Simulation summary

compound; space group; method; volume [Å³/atom]; lab value
MnCrO4; I41md; r2SCAN+rVV10; 9.2; MnCrO4 (Cmcm): volume = 12.84 Å³/atom (298 K, diffraction)
brucite-type Co(OH)2; -; r2SCAN+rVV10; 7.8; -
hexagonal AuWS2; P63/mmc; GGA-PBE; 21.1; -
tetragonal Tl4BaTe3; P4/ncc; r2SCAN+rVV10; 35.4; -
orthorhombic Rb2As3; Fmmm; HSEsol; 34.7; -
BaBe2(BO3)2; C2; r²SCAN; 10.9; BaBe2(BO3)2 (Fddd): volume = 10.89 Å³/atom (diffraction)
trigonal CoNiAs2; P-3m1; r²SCAN; 13.8; -
tetragonal HfPt5Zn2; I4/mmm; r²SCAN; 15.2; -
Mn2Fe2RhZn; P4/nmm; r²SCAN; 13.2; -
LiMgN; I-4; r²SCAN; 10.3; -
monoclinic K3MnN3; C2/m; r²SCAN; 17.7; -
glaserite-type Rb3Lu(PO4)2; -; r²SCAN; 15.9; -
rhombohedral Li3CuRh4O8; R-3m; r²SCAN; 9.6; -
trigonal Ca2PdBr2; P-3m1; optB86b-vdW; 29.0; -
rhombohedral LiV3O6; R3; r²SCAN; 9.6; -
RbCu2F5; Pmc21; r²SCAN; 17.0; -